Compound	Symmetry	System	Functional	Remark	Result	measured
TeMoO6	P4/mmm	-	DFT (LDA)	doubtful	density of states within about 0.2 eV of the Fermi energy 0.134 states/eV per atom	-
Sc₂BGe₂	I4/mmm	-	DFT-PBE	without LO-TO splitting	top zone-centre optical mode 819 cm-1	-
rock-salt YSe	-	external pressure of 4 GPa	DFT-PBEsol	-	cell volume per atom 22.1 Å³/atom	YSe (Fm-3m) at ambient pressure: volume 23.76 Å³/atom (diffraction)
GeBi₂Se₂Te₂	-	sheet	DFT-PBE	-	a 4.221 Å; ⟨d_NN⟩ 2.931 Å; thickness t measured between outermost atomic centres 11.10 Å	-
TaPI	P6̄m2	-	PBE+D3(BJ)	-	density of states within about 0.4 eV of the Fermi energy 0.582 states/eV per atom	-
Zr3SiO8	C2/m	-	HSE06@PBE	-	calculated minimum direct band gap 4.403 eV	-
PbCdTe₂	I4/mcm	-	revPBE	-	calculated minimum direct band gap 0.440 eV	-
BaAl4	I4/mmm	at 4 GPa	PBE+D3(BJ)	-	density of states within about 0.2 eV of the Fermi energy 0.229 states/eV per atom	-
Ba₂CdSnH₈	P4mm	-	r2SCAN+D3(BJ)	-	calculated band-gap energy 0.00 eV	-
polar orthorhombic ZrO₂	-	uniaxial strain ∥ [001]: +0.75%	DFT-PBE	-	ΔE vs. the undeformed cell 0.604 meV per atom; uniaxial stress (tension positive) 2.331 GPa	-
AgAu₃O₂	R3̄m	-	DFT-PBEsol	-	cell volume per atom 17.3 Å³/atom	-
TiTaC₂	P4/mmm	-	revPBE	-	K_0 286 GPa	-
TiMoPt3Co3	P-4m2	-	revTPSS	-	total magnetic moment per atom 0.19 μB per atom	-
TlGaSeTe	P4mm	external pressure of 6 GPa	PET-OMAD-S (machine-learned potential)	-	cell volume per atom 22.1 Å³/atom	-
wurtzite CdO	-	-	DFT-r2SCAN	-	calculated band-gap energy 0.16 eV	CdO (Fm-3m): optical gap 2.1 eV (mostly optical data, may exceed electronic gap)
Ti2Nb2MoC5	R-3m	-	r2SCAN+rVV10	-	cell volume per atom 10.6 Å³/atom	-
GaAlPSb	R3m	-	DFT-PBEsol	-	electron band mass 0.29 m0	-
wurtzite AlSb	P6₃mc	+2.25% biaxial strain parallel to (0001), zero out-of-plane strain	AM05	-	m_h* (harmonic average over directions) 0.183 m0	unstrained AlSb (zincblende, F-43m): hole mass 0.4 m_e (300 K)
ordered Hg₀.₅Zn₀.₅O	P3m1	-	DFT-PBE	-	density 8.239 g/cm³; ⟨d_NN⟩ 2.062 Å; a 3.412 Å; unit-cell parameter c 17.86 Å; mean bond length between the Hg site and its 4 nearest neighbours 2.271 Å	-
ordered InAs₀.₅Sb₀.₅	Pmn2₁	-	DFT-PBEsol	-	G_VRH 22.84 GPa; VRH Young's modulus 59.17 GPa; Poisson's ratio from the Hill-averaged bulk and shear moduli 0.295; Vickers hardness predicted by an empirical model 3.449 GPa; longitudinal wave speed c_L in a polycrystal 3.731 km/s; polycrystalline transverse sound velocity 2.011 km/s	-
Sr₃LaTaAl₃O₁₂	Amm2	uniaxial strain ∥ [100]: +0.8%	DFT-PBEsol	-	density of states within about 0.4 eV of the Fermi energy 0.252 states/eV per atom; ΔE vs. the undeformed cell 0.540 meV per atom; uniaxial stress (tension positive) 2.013 GPa	-
ordered Sn₀.₁Ge₀.₉	Imm2	(100) in-plane biaxial strain of -3%	DFT-r2SCAN	-	maximum distance from Sn to its first-shell neighbors 2.579 Å; (100) out-of-plane strain 1.564 %	-
GeBi₂STe₃	-	sheet	LAK	doubtful	valence band maximum below the vacuum level 5.28 eV	-
Zr₄AlN₃	P6₃/mmc	-	DFT-PBE	-	E_form -1.43 eV per atom	-